With HSE, we obtain for BaGa12O19 (P63mc) a calculated least direct gap of 4.11 eV and a calculated band gap with spin-orbit coupling of 4.08 eV.
With HSE, we obtain for RbSbS3 (Pbcm) a calculated least direct gap of 2.09 eV and a calculated band gap with spin-orbit coupling of 2.09 eV.
Calculations on Mn5Ta4O15 (P3c1) with HSE yield a calculated least direct gap of 3.86 eV, a density of 7.52 g/cm³ and an energy above competing phases of 20 meV/atom.
As measured, KBe2(BO3)F2 (R32) has an optical gap of 8.43 eV (UV absorption edge). With HSE, we obtain for KBe2(BO3)F2 (R32) a calculated least direct gap of 8.14 eV.
Calculations on Ta2WMo2O14 (C2/m, #12) with HSE yield a calculated least direct gap of 3.40 eV and a calculated band gap with spin-orbit coupling of 3.26 eV.
Calculations on CaLaInSnO6 (Pc, #7) with HSE yield a calculated least direct gap of 4.29 eV.
With HSE06+D3, we obtain for ScAlTeS2 (P-3m1, #164) a calculated least direct gap of 3.06 eV, a calculated band gap with spin-orbit coupling of 2.50 eV, a density of 3.65 g/cm³ and an energy above competing phases of 86 meV/atom.
With HSE, we obtain for Li2CaSiS4 (I-42m) a calculated least direct gap of 3.71 eV and a density of 2.26 g/cm³.
With HSE, we obtain for RbAlAs2S5 (P1, #1) a calculated least direct gap of 3.05 eV and a calculated band gap with spin-orbit coupling of 2.65 eV.
Calculations on Ac2MgSiN4 (P21/m, #11) with HSE yield a calculated least direct gap of 1.87 eV.
With r²SCANh, we obtain for ordered Cs1.5K0.5TeO3 (P321, #150) a calculated least direct gap of 4.79 eV, a density of 4.51 g/cm³ and an energy above competing phases of 17 meV/atom.
With HSE, we obtain for MoTe2O7 (P21/c, #14) a calculated least direct gap of 3.54 eV and a calculated band gap with spin-orbit coupling of 3.51 eV.
Calculations on GdAg7CdSn3Te4Se8 (P1) with HSE yield a calculated least direct gap of 0.59 eV.
Calculations on KWO3F (P321, #150) with r²SCAN yield a calculated least direct gap of 2.98 eV.
With HSE, we obtain for Zn14InGa3O20 (P2/m) a calculated least direct gap of 2.70 eV.
Calculations on anti-Ruddlesden-Popper Sr4Sb2O (I4/mmm, #139) with HSE yield a calculated least direct gap of 1.69 eV and a calculated band gap with spin-orbit coupling of 1.35 eV.